DFT results

We ran DFT (r2SCAN) on a (0001)-oriented Co$_3$Ta surface (P6$_3$/mmc, No. 194) (slab thickness = 8.2 Å) and found that its density of states within about 0.2 eV of the Fermi energy is 0.776 states/eV per atom, its spin polarization near E$_F$ is -60.45 % and its maximum site-projected spin moment is 1.408 μB.
When the neutral point defect V$_\text{Ru}$ (site 2 of 3) in Ru$_5$CrSi$_4$ (P4/mmm, No. 123) (40-atom host supercell) is calculated with DFT (r2SCAN) (remark: not the ground state), the average outward breathing displacement of the defect's nearest neighbours is -0.040 Å and the max. displacement of host atoms is 0.063 Å.
When the neutral point defect V$_\text{K}$ in CuKS (P6$_3$/mmc, No. 194) (pure-element reservoirs, 24-atom supercell) is calculated with r²SCAN+D4, the ΔE$_f$ is 1.80 eV.
When Zn$_3$MnTe$_4$ (P-42m, No. 111) is calculated with DFT (PBEsol), the a-axis length is 6.103 Å and the unit-cell parameter c is 6.079 Å.
When a 2D sheet of rhombohedral As (2 layers thick) is calculated with HSEsol, the electron affinity χ is 3.99 eV.
When Y8FeSb3Te2Se2 (C2/m) is calculated with SevenNet-l3i5 (machine-learned potential), the formation enthalpy is -1.21 eV per atom.
We ran HSE06+D3(BJ) on the point defect Be$_\text{Pt}$ in 1T-PtSe$_2$ (P-3m1, No. 164) (substituted fraction x = 1/9) (remark: doubtful: it includes the strain energy of another functional's geometry) and found that its ΔE$_{sub}$ is 0.72 eV.
We ran MS1 on a 2D sheet of CaSb$_2$F$_{12}$ (P-1, No. 2) (2 layers thick) and found that its ionisation energy is 11.14 eV.
When the neutral point defect V$_\text{Zn}$ (next to 4 Te) in ordered Hg$_{0.2}$Zn$_{0.8}$S$_{0.2}$Te$_{0.8}$ (Cm, No. 8) (pure-element reservoirs, 30-atom supercell) is calculated with r²SCAN+SOC (remark: doubtful: it includes the strain energy of another functional's geometry), the ΔE$_f$ is 2.44 eV.
When a (100)-oriented ordered Cd$_{0.2}$Hg$_{0.4}$Zn$_{0.4}$Te surface (I-4m2, No. 119) (slab thickness = 6.7 Å) is calculated with hybrid DFT (HSE06), the calculated band gap is 1.70 eV.
We ran DFT-LDA on a neutral Cd vacancy (site 3 of 3) in CsLiCd3O4 (Cm) (27-atom cell, from the pure elements) (remark: doubtful: it includes the strain energy of another functional's geometry) and found that its ΔE$_f$ is 4.48 eV.
When the (100) surface of LaScAl2O6 (Imm2) (10.6 Å film) is calculated with SevenNet-l3i5 (machine-learned potential) (remark: doubtful: the cells may differ in a second way, such as a distortion that only some of them made, so their differences needn't come from the stated change), the specific surface energy is 1.03 J/m².
We ran HSEsol+SOC on a (110) film of GaGe2Bi (about 8 Å thick, with Sb for the outermost Bi) and found that its calculated band gap is 0.00 eV.
We ran TASK on the point defect Al$_\text{Li}$ in ferroelectric TaLiO$_3$ (R3c, No. 161) (substituted fraction x = 1/8) (remark: doubtful) and found that its net μ$_{spin}$ per cell is 2.004 μB.
We ran DFT-LDA on a 2D sheet of TiTe$_2$ (P6$_3$mc, No. 186) (3 layers thick) and found that its WF is 5.11 eV. In the lab, TiTe2 (1T-CdI2 type, P-3m1) shows a work function of 5.5 eV ((001) face, very-low-energy electron diffraction).
When KRbCd2F6 (Fm-3m) is calculated with DFT (PBEsol), the theoretical density is 4.487 g/cm^3, the nearest-neighbor distance averaged over all atoms is 2.388 Å, the a-axis length is 8.820 Å, the average bond length from Rb to its 12 closest atoms is 3.118 Å and the average bond length from K to its 12 closest atoms is 3.118 Å.
We ran DFT (r2SCAN) on Cl substituting for F (next to 1 Al) in Na2MgAlF7 (Imma) (1 in 28) and found that its ΔE$_{sub}$ is 2.62 eV.
When the point defect Ni$_\text{Pd}$ (12-fold site) in Pd$_5$YSi (P4/mmm, No. 123) (substituted fraction x = 1/20) is calculated with HISS, the density of states within about 0.4 eV of the Fermi energy is 0.129 states/eV per atom.
We ran BEEF-vdW on a (100)-oriented AlCaSi surface (I4$_1$md, No. 109) (slab thickness = 6.3 Å) (remark: doubtful: it includes the strain energy of another functional's geometry) and found that its specific surface energy is 0.99 J/m².
We ran HSE03 on the point defect Sn$_\text{Ga}$ (site 2 of 2) in Ga$_2$Ir$_4$ScMg (P4/mmm, No. 123) (doped with 25% tin) and found that its density of states within about 0.4 eV of the Fermi energy is 0.116 states/eV per atom.
When Au$_3$V (P4/nmm, No. 129) is calculated with hybrid DFT (HSE06), the density of states within about 0.2 eV of the Fermi energy is 0.477 states/eV per atom.
When a 2D sheet of HfS$_2$ is calculated with DFT (r2SCAN), the electron affinity χ is 5.04 eV.
When the neutral point defect Sr$_\text{Ba}$ in ordered Ba$_{0.5}$Sr$_{0.5}$Au$_2$ (P6/mmm, No. 191) (pure-element reservoirs, 24-atom supercell) is calculated with rMS-RPBEl (remark: doubtful: it includes the strain energy of another functional's geometry), the ΔE$_f$ is 0.08 eV.
We ran vdW-DF2 on a (10-10)-oriented AlFe$_3$Y$_2$ surface (P6$_3$/mmc, No. 194) (slab thickness = 4.5 Å) and found that its net magnetization is 0.91 μB/atom.
We ran DFT-LDA on the point defect Sn$_\text{As}$ (site 3 of 3) in Al$_4$Ga$_2$P$_3$As$_3$ (Pm, No. 6) (substituted fraction x = 1/6) (remark: doubtful) and found that its calculated widest gap in the density of states around E$_F$ is 0.278 eV.
When Bi substituting for Be in orthorhombic BeSiN2 (Pna21) (1 in 8) is calculated with MS1, the net μ$_{spin}$ per cell is 0.999 μB and the maximum site-projected spin moment is 0.254 μB.
We ran DFT (r2SCAN) on HfTaFe4 (F-43m) and found that its a-axis length is 6.938 Å.
We ran HISS on BiLuO$_4$ (P2/c, No. 13) and found that its calculated minimum direct band gap is 2.878 eV.
When the point defect C$_\text{N}$ (site 3 of 3) in ordered Sc$_{0.6}$Al$_{0.4}$N (R-3m, No. 166) (substituted fraction x = 1/20) is calculated with DFT (r2SCAN), the calculated widest gap in the density of states around E$_F$ is 0.674 eV and the calculated energy gap between occupied and unoccupied states is 0.000 eV.
When a neutral Hg-on-Cd antisite (site 1 of 2) in Cd3HgSe4 (Pmc21) (32-atom cell, from the pure elements) is calculated with hybrid DFT (HSE06), the ΔE$_f$ is 0.92 eV.
When the point defect Sn$_\text{P}$ (next to 4 Al) in Al$_5$In$_2$P$_3$As$_4$ (R3m, No. 160) (substituted fraction x = 1/9) is calculated with AM05 (remark: doubtful: it includes the strain energy of another functional's geometry), the ΔE$_{sub}$ is 2.43 eV.
We ran DFT (r2SCAN) on a (10-10)-oriented Cu$_2$Pt$_3$ surface (P-3m1, No. 164) (slab thickness = 4.7 Å) and found that its specific surface energy is 2.10 J/m².